Computed values

1. antiperovskite Sc3InN (space group Pm-3m): SCAN density of electronic states g(E) within roughly 0.2 eV on either side of the Fermi level 0.458 states/eV per atom
2. Mo6AgS8 Chevrel phase: DFT (PBE) E_f -0.7 eV per atom
3. ScIn3Al2N6 (space group Cm, No. 8): PET-OMat-S (machine-learned potential) volume per atom 14 Å³ per atom
4. Mg2La (space group Immm, No. 71): DFT (r2SCAN) E_f -0.1 eV per atom
5. rock-salt ZrN (space group Fm-3m), +2.4% biaxial strain in the (001) plane: AM05 volume per atom 12 Å³ per atom [experiment: unstrained ZrN (Fm-3m): volume = 11.99 Å³/atom (diffraction)]
6. Ti2NbW3Al10 (space group P4mm): MS2 (remark: doubtful: it includes the strain energy of another functional's geometry) E_f -0.2 eV per atom
7. hexagonal Na3Sb (space group P63/mmc): SevenNet-l3i5 (machine-learned potential) volume per atom 30 Å³ per atom [experiment: volume = 29.48 Å³/atom (diffraction)]
8. W3MoTe8 (space group Pm), +3% biaxial strain in the (001) plane: DFT (PBEsol) density of electronic states g(E) within roughly 0.4 eV on either side of the Fermi level 0.347 states/eV per atom
9. Ru4GeC3 (space group R3m, No. 160): PET-MAD-S 1.6 (machine-learned potential) (remark: doubtful: it relaxed to a cell whose proportions differ from the given one's by over 8%) bulk modulus K 165 GPa
10. Na2PdC2 (space group P-3m1, No. 164), biaxial ε∥ = +2%, (0001) plane: GLLB-SC me* 0.31 m₀
11. HfFeGe (space group P-62m, No. 189), biaxial ε∥ = -3%, (10-10) plane: DFT (PBEsol) density of electronic states g(E) within roughly 0.2 eV on either side of the Fermi level 0.560 states/eV per atom, average in-plane stress (tensile positive) -10.33 GPa
12. GeSi7C8 (space group Pm): HSE06@PBE calculated band gap Eg 3.0 eV